Simulation summary

Crystal  Symmetry  Case  Theory  Result  observed
alpha-cadmium diphosphide  -  -  HSE06 hybrid DFT  lattice constant a 9.939 Å; lattice constant b 5.439 Å; lattice constant c 5.208 Å  a = 9.9, b = 5.408, c = 5.171 Å (diffraction, on the paper's own axes)
orthorhombic ordered Ga<sub>0.25</sub>Al<sub>0.75</sub>P<sub>0.5</sub>As<sub>0.5</sub>  Amm2  -  HSE06 hybrid DFT  lattice constant a 3.945 Å; lattice constant b 7.886 Å; lattice constant c 11.15 Å; density 3.470 g/cm³; mean distance to the nearest neighbour 2.401 Å; mean distance from P to its 4 nearest neighbours 2.388 Å  -
monoclinic SrNb<sub>2</sub>V<sub>2</sub>O<sub>11</sub>  Cm  Zr substituting for vanadium (site 1 of 2), 1 in every 4 substituted  HSE06 hybrid DFT  lattice constant a 9.358 Å; lattice constant b 5.654 Å; lattice constant c 9.542 Å; mean distance from the doped site to its 4 nearest neighbours 1.969 Å; change in volume per atom 1.914 %  -
tetragonal SrLa<sub>2</sub>Sn<sub>2</sub>  P4/mbm  -  r2SCAN meta-GGA  lattice constant a 9.072 Å; lattice constant c 4.203 Å  -
monoclinic ordered Sn<sub>0.25</sub>Ge<sub>0.75</sub>Se<sub>0.875</sub>Te<sub>0.125</sub>  Cm  Al substituting for Ge (site 1 of 5), 1 in every 12 substituted  r2SCAN+rVV10  lattice constant a 9.346 Å; lattice constant b 7.793 Å; lattice constant c 11.96 Å; mean distance from the doped site to its 3 nearest neighbours 2.477 Å; change in volume per atom -0.517 %  -
Rh  Fm-3m  V substituting for Rh, 12.5% V  r2SCAN meta-GGA  lattice constant a 3.787 Å; mean distance from the doped site to its 12 nearest neighbours 2.678 Å; change in volume per atom -0.993 %  -
LaCo4B  P6/mmm  Ni substituting for Co (6-fold site), 12.5% Ni  DFT (PBEsol)  lattice constant a 5.052 Å; lattice constant c 6.746 Å; mean distance from the doped site to its 6 nearest neighbours 2.438 Å; change in volume per atom -0.064 %  -
hexagonal CaMg<sub>6</sub>In<sub>4</sub>  P-6m2  -  DFT (PBEsol)  lattice constant a 8.282 Å; lattice constant c 4.553 Å  -
monoclinic NaAgV<sub>2</sub>O<sub>4</sub>F<sub>4</sub>  P2/c  Pb substituting for Ag, 1 in every 4 substituted  r2SCAN meta-GGA  lattice constant a 10.31 Å; lattice constant b 5.854 Å; lattice constant c 4.990 Å; mean distance from the doped site to its 6 nearest neighbours 2.489 Å; change in volume per atom 1.814 %  -
full-Heusler MnCo<sub>2</sub>Ge  -  W substituting for Mn, 1 in every 8 substituted  DFT (PBEsol)  lattice constant a 5.687 Å; mean distance from the doped site to its 8 nearest neighbours 2.457 Å; change in volume per atom 1.832 %  -
monoclinic CoPtNi<sub>3</sub>Al<sub>3</sub>  Pm  -  r2SCAN meta-GGA  lattice constant a 6.266 Å; lattice constant b 2.774 Å; lattice constant c 6.273 Å  -
cubic Hf<sub>4</sub>Co<sub>7</sub>Ge<sub>6</sub>  Im-3m  vanadium substituting for Co (6-fold site), 14.3% V-doped  r2SCAN meta-GGA  lattice constant a 7.832 Å; mean distance from the doped site to its 6 nearest neighbours 2.528 Å; change in volume per atom 2.048 %  -
orthorhombic Ca<sub>2</sub>Ir<sub>2</sub>Ga  Immm  -  r2SCAN meta-GGA  lattice constant a 4.020 Å; lattice constant b 5.687 Å; lattice constant c 8.951 Å; density 8.672 g/cm³; mean distance to the nearest neighbour 2.727 Å; mean distance from Ga to its 4 nearest neighbours 2.542 Å  -
trigonal TiTa<sub>5</sub>Al<sub>2</sub>C<sub>4</sub>  P-3m1  Sc substituting for Ta (site 2 of 3), 1 in every 20 substituted  r2SCAN meta-GGA  lattice constant a 3.102 Å; lattice constant c 18.94 Å; mean distance from the doped site to its 3 nearest neighbours 2.224 Å; change in volume per atom 0.701 %  -
tetragonal Ir<sub>2</sub>RhGa<sub>4</sub>  I4/mmm  Co substituting for Rh, 1 in every 4 substituted  r2SCAN meta-GGA  lattice constant a 6.003 Å; lattice constant c 5.834 Å; mean distance from the doped site to its 8 nearest neighbours 2.480 Å; change in volume per atom -1.061 %  -
chalcopyrite AGSe  I-42d  Hf substituting for Ag, 1 in every 8 substituted  r2SCAN meta-GGA  lattice constant a 6.044 Å; lattice constant c 11.21 Å; mean distance from the doped site to its 4 nearest neighbours 2.532 Å; change in volume per atom 2.862 %  -